With HSE06 hybrid DFT, we obtain for trigonal gallium lead oxide GaPbO$_{3}$ in P$\bar{3}$1m (in the AlPbO$_{3}$ lattice) a calculated smallest direct gap of 1.543 eV.
Calculations on orthorhombic NaLi$_{2}$Zr$_{3}$Rh$_{3}$Sn$_{3}$ in Imm2 (P = 6 GPa) with HSE06 hybrid DFT yield a calculated smallest direct gap of 1.881 eV.
Calculations on AgGa3As2Se2 in P-4m2 (on the lattice of AgAl3As2Se2) with HSE06 hybrid DFT yield a calculated smallest direct gap of 1.004 eV.
Calculations on Cd3ZnO4 in Cmmm with r2SCAN meta-GGA (remark: doubtful: the gap is so narrow that the bands may be crossed or inverted) yield a calculated smallest direct gap of 0.054 eV. Measurements on Cd3ZnO4 (alloy, Fm-3m) find an optical gap of 2.8 eV.
Calculations on tetragonal sodium aluminum sulfide NaAlS$_{2}$ in I$\bar{4}$m2 with revTPSS yield a calculated smallest direct gap of 3.123 eV.
Calculations on α-quartz SiO$_{2}$ (P = 3 GPa) with HSE06 hybrid DFT yield a calculated smallest direct gap of 8.205 eV. In experiments on SiO2 (P42/mnm) at ambient pressure, the optical gap is 8.75 eV (single crystal, 290 K, optical absorption threshold).
With r2SCAN meta-GGA, we obtain for rhombohedral ordered Sc$_{0.5}$Al$_{0.5}$N in R3m (P = 4 GPa) a calculated smallest direct gap of 3.590 eV.
Calculations on orthorhombic SiTe$_{2}$ in Ibam (biaxial ε$_{∥}$ = -0.75%, (001) plane) with HSE06+D3(BJ) yield a calculated smallest direct gap of 0.637 eV, a ΔE vs. the undeformed cell of 0.461 meV/atom and a half-trace of the in-plane stress tensor (compression negative) of -0.330 GPa.
Calculations on Ga2SiS in I-42d with HSE06 hybrid DFT yield a calculated smallest direct gap of 2.184 eV, a Hill shear modulus of 40.21 GPa, an E$_{VRH}$ of 100.7 GPa, a second-order elastic constant C$_{11}$ of 103.0 GPa, a second-order elastic constant C$_{12}$ of 53.39 GPa and a second-order elastic constant C$_{13}$ of 47.13 GPa.
With LMBJ, we obtain for Mg3Cd2ZnS6 in P3m1 a calculated smallest direct gap of 3.205 eV.
Calculations on trigonal Pb$_{3}$Ga$_{3}$Ge$_{2}$SbO$_{14}$ in P321 with SG4 yield a calculated smallest direct gap of 2.822 eV.
Calculations on orthorhombic Cu$_{2}$CdSiS$_{4}$ in Pmn2$_{1}$ (P = 2.5 GPa) with HSE06 hybrid DFT yield a calculated smallest direct gap of 2.454 eV. In experiments on Cu2CdSiS4 (orthorhombic, Pmn21) at ambient pressure, the band gap is 2.45 eV.
With PBE0-1/3, we obtain for Cu2S3 in Fdd2 a calculated smallest direct gap of 3.098 eV.
Calculations on orthorhombic potassium gold oxide KAuO$_{2}$ in Cmcm (+1.5% biaxial strain parallel to (001), zero out-of-plane strain) with r2SCAN meta-GGA yield a calculated smallest direct gap of 2.323 eV.
With HSE06 hybrid DFT, we obtain for cubic double perovskite Sr$_{2}$AlTaO$_{6}$ (P = 2 GPa) a calculated smallest direct gap of 5.227 eV.
Calculations on Ba2AuO2Cl in R-3m with PBEsol+D3(BJ) yield a calculated smallest direct gap of 2.318 eV.
Calculations on orthorhombic ordered PbS$_{0.25}$Se$_{0.25}$Te$_{0.5}$ in Pmm2 with HSE06 hybrid DFT yield a calculated smallest direct gap of 0.805 eV and a direction-averaged hole mass m$_{h}$ (harmonic mean) of 0.120 m₀.
Calculations on BAl3P3As in P3m1 with HSE06 hybrid DFT yield a calculated smallest direct gap of 1.292 eV.
Calculations on cubic cadmium silver rhodium hydride CdAgRhH$_{6}$ in F$\bar{4}$3m with HSE06 hybrid DFT yield a calculated smallest direct gap of 4.029 eV.
Calculations on ZrSn2S2Se4 in P-3m1 with HISS yield a calculated smallest direct gap of 1.926 eV.
Calculations on triclinic ordered Zn$_{0.5}$Cd$_{0.5}$GeP$_{1.5}$As$_{0.5}$ in P1 with r2SCAN+rVV10 yield a calculated smallest direct gap of 1.196 eV.
Calculations on monoclinic potassium lanthanum niobium oxide KLa$_{2}$NbO$_{6}$ in C2/m with rev-vdW-DF2 yield a calculated smallest direct gap of 3.777 eV.
Calculations on trigonal TiSi$_{2}$C$_{3}$ in P3m1 with GW (G0W0 from PBEsol) yield a calculated smallest direct gap of 1.866 eV.
Calculations on monoclinic GaB$_{3}$As$_{2}$PSb in Cm with HSE12s yield a calculated smallest direct gap of 0.405 eV and a direction-averaged hole mass m$_{h}$ (harmonic mean) of 0.221 m₀.